{"formula": "L12 FePt3", "sg": "Pm-3m", "case": "-0.8% biaxial strain in the (001) plane", "xc": "WC", "remark": "not the ground state", "computed bandgap [eV]": 0.00}
{"formula": "InNiSb", "sg": "F-43m", "xc": "HSEsol", "computed bandgap [eV]": 0.00}
{"formula": "PdNiSi4", "sg": "R-3m", "xc": "HSE06 hybrid DFT", "computed bandgap [eV]": 0.00}
{"formula": "Al4NPAs2", "sg": "P-42m", "xc": "HSE06 hybrid DFT", "computed bandgap [eV]": 0.60}
{"formula": "indium(III) telluride (In2Te3)", "sg": "R-3c", "case": "on the lattice of Sc2Te3", "xc": "r2SCAN meta-GGA", "computed bandgap [eV]": 0.00, "experiment": "unstrained In2Te3 (sphalerite, high-temperature, F-43m): band gap = 1.0 eV (298 K, approximate)"}
{"formula": "SrCaNCl", "sg": "P-3m1", "xc": "HSE06 hybrid DFT", "computed bandgap [eV]": 3.15}
{"formula": "Ga2AlN3", "sg": "I-4m2", "case": "+0.8% uniaxial strain along [110]", "xc": "HSE06 hybrid DFT", "computed bandgap [eV]": 3.72, "experiment": "Ga2AlN3 (alloy, P63mc): band gap = 4.09 eV (film, photoluminescence peak)"}
{"formula": "CsLiCdSe2", "sg": "I-4m2", "xc": "DD-r2SCANH", "computed bandgap [eV]": 3.41}
{"formula": "NiCoO2", "sg": "R-3m", "xc": "PBEsol+SOC", "computed bandgap [eV]": 0.00}
{"formula": "B3NP2", "sg": "Imm2", "case": "+1.2% uniaxial strain along [001]", "xc": "DD-RSH-CAM", "computed bandgap [eV]": 1.55}
{"formula": "ordered GaP0.5Sb0.5", "sg": "R3m", "case": "+2.4% biaxial strain in the (0001) plane, other dimensions held", "xc": "revPBE0+SOC", "computed bandgap [eV]": 0.52}
{"formula": "ordered Sc0.2Ga0.4Al0.4N", "sg": "R3m", "case": "+1% biaxial strain in the (0001) plane", "xc": "HSE12", "computed bandgap [eV]": 4.13}